| crystal | space group | case | experiment | theory | remark | result |
|---|---|---|---|---|---|---|
| CsLi2I3 | #63 | - | - | r2SCAN+rVV10 | - | cell volume per atom 35.5 Å3/atom |
| Ni7H8 | Fm-3m | - | - | r2SCAN | - | net spin moment 0.00 μB per atom |
| OsSi2P4 | #7 | - | - | r2SCAN | - | density ρ 5.37 g/cc; crystal binding energy relative to isolated atoms 4.83 eV per atom |
| TlAs | #216 | face: (1 0 0) | - | r2SCAN+rVV10 | - | surface energy weighted by Wulff facet area fractions 0.48 J/m2; Wulff shape flatness 1; elongation of the equilibrium crystal shape 1; Wulff crystal sphericity 0.98; formation energy of a 5-nanometer particle 0.199 eV per atom; area fraction of {100} facets in the Wulff shape 0.0 % |
| HgMnTeO6 | #163 | - | - | r2SCAN | - | computed band gap Eg 1.96 eV |
| Ti4W8Au3 | #107 | - | - | r2SCAN | - | formation energy per atom -0.20 eV per atom |
| Fe2O(PO4) | #62 | - | Fe2O(PO4) (I41/amd): volume = 11.08 Å³/atom (293 K, diffraction) | r2SCAN+U | - | cell volume per atom 11.2 Å3/atom |
| LiScHf4Zr15O39 (011) | #1 | - | - | r2SCAN | may be polar | surface energy per unit area 1.33 J/m2 |
| Nb3RuPtB4 | Pmmn | - | - | PBEsol | - | net spin moment 0.00 μB per atom |
| Ta3AlSi5 | C2 | - | - | PBEsol | - | incompressibility 188 GPa |
| Zn20Ge2Si18AsN39 | #1 | - | - | r2SCAN | - | cell volume per atom 10.6 Å3/atom |
| iron vanadate | #2 | - | FeVO4 (P2/c): bulk modulus = 174 GPa (high-pressure powder XRD) | r2SCAN+U | - | incompressibility 20 GPa |
| Hf5Ga2C3 | #166 | - | - | r2SCAN | - | density ρ 11.45 g/cc; ΔE vs. competing phases 9 meV per atom; crystal binding energy relative to isolated atoms 6.94 eV per atom; Fermi-level density of states 0.23 per eV per atom |
| Cr16SiB15 | #38 | - | - | PBEsol | - | incompressibility 310 GPa |
| Sr2LaTaO6 | #7 | - | Sr(La0.5Ta0.5)O3 (alloy, P21/c): static permittivity = 27.1 (ceramic, at 8.4 GHz) | r2SCAN | - | static dielectric constant κ 28.0 |
| La2Ce2TiN5 | Immm | - | - | PBEsol | - | cell volume per atom 15.6 Å3/atom |
| Na4Li3Ba8AgTe8F8 | #25 | - | - | r2SCAN+rVV10 | - | cell volume per atom 25.7 Å3/atom |
| LiCd8Be6AlTe16 | #81 | antimony substitutional on tellurium (Sb_Te) | - | the study of a defect (r2SCAN+rVV10, along one configuration coordinate) | - | acceptor emission bandwidth at RT 0.27 eV; defect electron-phonon coupling strength (Huang-Rhys S) 9.4 |
| Co2FeSi | Cmcm | (130) surface | - | r2SCAN | - | work function Φ 3.98 eV |
| SrNiO2 (010) | #15 | NM calculation | - | r2SCAN | - | ionization potential 1.94 eV |
| Li2ZnMo2O8 | #146 | - | - | r2SCAN | - | ΔE vs. competing phases 39 meV per atom |
| Li11Hg4Sn4SbTe20 | I-4 | - | - | r2SCAN+rVV10 | - | formation energy per atom -0.55 eV per atom |
| TiPdAg2 | P2/m | - | - | r2SCAN | - | density ρ 9.37 g/cc; crystal binding energy relative to isolated atoms 3.87 eV per atom; Fermi-level density of states 0.55 per eV per atom |
| LaPt4Hg | #65 | - | - | r2SCAN | - | incompressibility 156 GPa |